Calculations on CrNbWN₃ [P3m1, #156] with r²SCAN (remark: not the ground state; doubtful; without LO-TO splitting) yield a top zone-centre optical mode of 601 1/cm.
Calculations on K₂SrCd₂S₄ [C2/m, #12] (lattice fixed to that of K₂SrZn₂S₄) with r²SCAN (remark: without LO-TO splitting) yield a top zone-centre optical mode of 324 1/cm.
With SevenNet-0 (machine-learned potential), we obtain for LuInOS [Cmme, #67] (remark: without LO-TO splitting) a top zone-centre optical mode of 544 1/cm.
Calculations on Sb₂AlNAs₂ [P3m1, #156] with PBEsol (remark: without LO-TO splitting) yield a top zone-centre optical mode of 396 1/cm.
Calculations on cyclohexaselenium (Se) (external pressure of 2 GPa) with r2SCAN+D3(BJ) (remark: without LO-TO splitting) yield a top zone-centre optical mode of 240 1/cm. As measured, Se (P3221) at ambient pressure has a highest zone-centre phonon of 237 cm⁻¹ (Raman-active A1 mode).
Calculations on Ta2CrIr [P4/mmm] with r²SCAN (remark: without LO-TO splitting) yield a top zone-centre optical mode of 283 1/cm.
Calculations on Sc₂SbSe [R3̄m, #166] with LDA (remark: without LO-TO splitting) yield a top zone-centre optical mode of 253 1/cm.
With r²SCAN, we obtain for Gd₂La₂ON₃ [Pm, #6] (remark: without LO-TO splitting) a top zone-centre optical mode of 485 1/cm.
Calculations on Nb₂Pt [I4/mcm, #140] (+1.6% isotropic strain within the (001) plane) with PBEsol (remark: without LO-TO splitting) yield a top zone-centre optical mode of 273 1/cm.
Calculations on Y₆AlGaN₂ [Fm3̄m, #225] (shear strain of +2.25% between the [110] and [001] directions) with PET-OMat-S (machine-learned potential) (remark: without LO-TO splitting) yield a top zone-centre optical mode of 427 1/cm.
With PET-OMAD-S+D3(BJ) (machine-learned potential), we obtain for HfCl4 [I-42m] (on the lattice of TiCl4) (remark: without LO-TO splitting) a top zone-centre optical mode of 385 1/cm.
With r²SCAN, we obtain for Ba₂Au₃Ge [Pmm2, #25] (remark: without LO-TO splitting) a top zone-centre optical mode of 196 1/cm.
Calculations on TlGaSSe [C2/m, #12] (-1.5% [100] uniaxial strain) with r2SCAN+rVV10 (remark: without LO-TO splitting) yield a top zone-centre optical mode of 319 1/cm.
With N12, we obtain for YTi₂InC [P4/mmm, #123] (remark: without LO-TO splitting) a top zone-centre optical mode of 619 1/cm.
With PBEsol, we obtain for Li₂ClI [I4̄2d, #122] (under biaxial strain of +3% in the (001) plane, other dimensions fixed) (remark: without LO-TO splitting) a top zone-centre optical mode of 355 1/cm.
With r²SCAN, we obtain for CuGaSTe [I2₁2₁2₁, #24] (remark: without LO-TO splitting) a top zone-centre optical mode of 302 1/cm.